DFT results

Task: estimate the r2SCAN result for spinel ZnFe2O4 (space group Fd-3m).
Answer: K_0 183 GPa
Experiment gives it a bulk modulus of 174.8 GPa (franklinite, adiabatic, ultrasonic).

Q: What does r2SCAN+rVV10 give for rhombohedral Ac2Ge2Te (space group R-3m, no. 166)?
A: The K_0 is 58 GPa.

Task: estimate the r2SCAN result for Na2SO4 (space group Pnma).
Answer: K_0 47 GPa
Experimentally, Na2SO4 (thenardite, Fddd) has a bulk modulus of 43.4 GPa (single crystal, 298 K, adiabatic).

Q: What does r2SCAN+rVV10 give for rhombohedral PtSnSi (space group R-3m, no. 166)?
A: The K_0 is 95 GPa.

Task: estimate the r2SCAN+rVV10 result for brucite Mg(OH)2 (space group P-3m1).
Answer: K_0 61 GPa
Measurements on Mg(OH)2 (P-3m1) find a bulk modulus of 46 GPa (Brillouin scattering).

Task: estimate the r2SCAN result for orthorhombic Hf3AlN (space group Cmcm, no. 63).
Answer: K_0 163 GPa
In the lab, Hf3AlN (phase not stated) shows a bulk modulus of 149 GPa (ceramic).

Q: What does r2SCAN give for monoclinic K3AlO3 (space group C2/m, no. 12)?
A: The K_0 is 46 GPa.

Q: What does r2SCAN+U give for Cr6O11 (space group P-1)?
A: The K_0 is 222 GPa.

Task: estimate the r2SCAN result for triclinic CaRuO4 (space group P-1, no. 2).
Answer: K_0 84 GPa

Q: What does r2SCAN give for NaCl-type SnTe?
A: The K_0 is 44 GPa.
Measurements on it find a bulk modulus of 45.7 GPa (cubic, single crystal, 80 K, from single-crystal elastic constants).

Task: estimate the r2SCAN result for orthorhombic BaAg3Al2 (space group Cmcm, no. 63).
Answer: K_0 60 GPa

Q: What does r2SCAN+U give for low-temperature orthorhombic La2NiO4?
A: The K_0 is 141 GPa.

Q: What does r2SCAN give for orthorhombic CeFe2H6 (space group Cmmm, no. 65)?
A: The K_0 is 90 GPa.

Q: What does r2SCAN give for orthorhombic V2Al (space group Fmmm, no. 69)?
A: The K_0 is 120 GPa.

Task: estimate the r2SCAN+rVV10 result for CsHgTe (space group Immm).
Answer: K_0 18 GPa

Task: estimate the r2SCAN+rVV10 result for rhombohedral CdGaSbS (space group R3m, no. 160).
Answer: K_0 58 GPa